First-principles data

1. VGeP (I4mm): SCAN mean atomic volume 13.2 Å3/atom
2. VNiC (P-62m), on the lattice of TiNiC: PBEsol+DMFT maximum long-time d-shell magnetic moment in the paramagnetic phase 0.342 Bohr magnetons, highest instantaneous on-site magnetic moment of the d electrons 1.852 Bohr magnetons, quasiparticle mass renormalisation 1.385
3. Ru₂LaSiAs (I4mm), under 2 GPa: HISS+SOC mean atomic volume 17.5 Å3/atom
4. Sn₂PbMgTe₄ (P2/m), biaxially strained by +3% in the (001) plane: PET-MAD-S 1.6 (machine-learned potential) (remark: without LO-TO splitting) highest phonon wavenumber at q = 0 (without LO–TO splitting) 158 cm-1
5. Sc3InN4 (I4/mmm), at 4.5 GPa: GGA-PBEsol lowest q = 0 optical phonon frequency ν_opt (minus sign if imaginary) 172.3 cm-1, mean κ_lat (T = 300 K) 19.74 W m⁻¹ K⁻¹, κL perpendicular to c at room temperature 20.84 W m⁻¹ K⁻¹, c-axis lattice thermal conductivity at room temperature 17.55 W m⁻¹ K⁻¹, direction-averaged lattice contribution to the thermal conductivity at room temperature with every element isotopically pure 19.77 W m⁻¹ K⁻¹
6. Sn₂ZrSe₆ (C2/m): r²SCAN+D3(BJ) formation enthalpy -0.78 eV per atom
7. AlAgPd₂ (P4/mmm): HSE computed band-gap energy 0.00 eV
8. RhSb (P2₁3): r²SCAN+rVV10 (remark: doubtful: it includes the strain energy of another functional's geometry) formation enthalpy -0.29 eV per atom
9. C₂GeSi₇ (Imm2): r²SCAN mean atomic volume 16.1 Å3/atom
10. ScPtZn (Cmcm): vdW-DF2 formation enthalpy -1.02 eV per atom
11. AgCu₅ (P6̄m2): EAM (force field) elastic constant C44 17.98 GPa, Poisson's ratio from the Hill-averaged bulk and shear moduli 0.409, polycrystalline longitudinal sound velocity 4.016 km/s, transverse sound velocity vt of the polycrystalline aggregate 1.573 km/s, Debye temperature from elastic wave velocities 225.4 K
12. alpha-WC, +3% (112̄0) biaxial strain, out-of-plane dimension fixed: GGA-PBEsol lowest q = 0 optical phonon frequency ν_opt (minus sign if imaginary) 492.9 cm-1
13. B2 NiAl (Pm-3m), -1% uniaxial strain along [110]: mBEEF computed band-gap energy 0.00 eV; vs experimental value: unstrained NiAl (CsCl structure, Pm-3m): band gap 0 eV (metallic, no gap)
14. NiLaGe₃ (I4mm): rev-vdW-DF2 density of states N(E) averaged over approximately EF ± 0.2 eV 0.252 states/eV per atom
15. GaZnPO (Pca2₁): HSE lowest q = 0 optical phonon frequency ν_opt (minus sign if imaginary) 86.02 cm-1
16. Nb₇Ta (P4/mmm): rMGGAC computed band-gap energy 0.00 eV
17. NbP (Cmcm): HSEsol (remark: without LO-TO splitting) highest phonon wavenumber at q = 0 (without LO–TO splitting) 443 cm-1; vs experimental value: NbP (non-centrosymmetric body-centred tetragonal (NbAs type), I41md): highest zone-centre phonon 389.2 cm⁻¹ (single crystal, 300 K, polarized micro-Raman)
18. La₂SbSe (P4/mmm): PET-OMat-S (machine-learned potential) formation enthalpy -1.62 eV per atom
19. CuTi₅ (Cmmm): HSE formation enthalpy 0.07 eV per atom
20. MoWSe₃Te (P3m1): HSE06+D3(BJ) formation enthalpy -0.57 eV per atom
21. Ti₃C₂P (P6₃/mmc): HSE (remark: without LO-TO splitting) highest phonon wavenumber at q = 0 (without LO–TO splitting) 674 cm-1
22. In₂Au₂MgSr (P3̄m1): HSE formation enthalpy -0.54 eV per atom
23. Zr2NS (P63/mmc), on the lattice of Zr2CS: r²SCAN density of states N(E) averaged over approximately EF ± 0.2 eV 0.407 states/eV per atom
24. BaGeSb (P6̄m2), with the lattice vectors of BaGeAs: PBEsol+D3(BJ) (remark: doubtful) ⟨vF⟩ 6.546 10⁵ m/s
25. SnTiSr₄O₈ (C2/m): rigid-ion Morse (force field) (remark: doubtful) Debye temperature from elastic wave velocities 449.8 K
26. AlSiTe (R3̄m): r²SCAN+rVV10 (remark: doubtful: two programs disagree under rev-vdW-DF2) c-axis lattice thermal conductivity at room temperature 2.030 W m⁻¹ K⁻¹
27. Si₃Ge₂Sn (P3m1), -1.6% uniaxial deformation along [0001]: HSE mean atomic volume 22.9 Å3/atom
28. KSbS₂ (C2/c), +0.75% uniaxial deformation along [010]: B1WC computed band-gap energy 2.41 eV; vs experimental value: unstrained KSbS2 (C2/c): band gap 1.67 eV (polycrystal, 300 K, database entry flagged as not calculated)
29. MgLuNO (P4/mmm): r²SCANh computed band-gap energy 2.06 eV
30. NbCa₅O₆ (C2/m), +2.4% [100] uniaxial strain, lateral dimensions fixed: GGA-PBEsol density of states N(E) averaged over approximately EF ± 0.4 eV 0.484 states/eV per atom, total energy per atom referenced to zero strain 5.302 meV/atom, uniaxial stress (tension positive) 5.407 GPa
31. Ni₄Fe (Immm), biaxially strained by -1.5% in the (100) plane: r²SCAN (remark: without LO-TO splitting) highest phonon wavenumber at q = 0 (without LO–TO splitting) 293 cm-1
32. HfSeS (P2/m): r²SCANh computed band-gap energy 1.40 eV